Calculations on Ca₂GePd in #38 with r2SCAN+SOC yield a computed bandgap energy of 0.00 eV. Calculations on N₂ScY in #59 ((001) in-plane biaxial strain of -0.75%) with DFT (PBEsol) (remark: without LO-TO splitting) yield a highest Γ-point phonon frequency of 579 cm⁻¹. With DFT (PBEsol), we obtain for AlCaIn₅ in #123 an E_form of -0.16 eV atom⁻¹. With DD-RSH-CAM, we obtain for AlClO in #59 a computed bandgap energy of 9.34 eV. With r2SCAN+SOC, we obtain for KNaRbIrH6 in F-43m an electron effective mass m* of 0.47 m_0. With DFT (PBEsol), we obtain for Au₂Ba₂CoO₂Se₂ in #139 (with the lattice vectors of Ba₂Ag₂CoO₂Se₂) a computed bandgap energy of 0.00 eV. Calculations on VMo4 in R-3m with DFT (PBEsol) yield a DOS near E_F (about ±0.2 eV) of 0.521 states/eV per atom, a Hill-averaged shear modulus G_H of 121.3 GPa, an E_VRH of 316.0 GPa, a stiffness matrix element C11 of 420.0 GPa, a stiffness matrix element C12 of 179.7 GPa and a stiffness matrix element C13 of 199.7 GPa. Calculations on CY in #63 (with the lattice vectors of YB) with r2SCAN+SOC yield a DOS near E_F (about ±0.2 eV) of 0.497 states/eV per atom and a mean Fermi velocity ⟨v_F⟩ of 4.476 10⁵ m/s. When unstrained BaCrF6 (R-3m) is measured, the volume is 13.83 Å³/atom (diffraction). Calculations on BaCrF₆ in #166 ((0001) in-plane biaxial strain of +0.5%) with DFT (PBEsol) yield an atomic volume of 13.8 Å³ per atom. Calculations on IK₂O₆Y in #225 with DFT (PBEsol) yield a computed bandgap energy of 2.22 eV. With BEEF-vdW, we obtain for Ge3Si6C in R3m a DOS near E_F (about ±0.2 eV) of 0.051 states/eV per atom. With DFT (LDA), we obtain for S₄Sn₃Te₂ in #164 a DOS near E_F (about ±0.2 eV) of 0.334 states/eV per atom.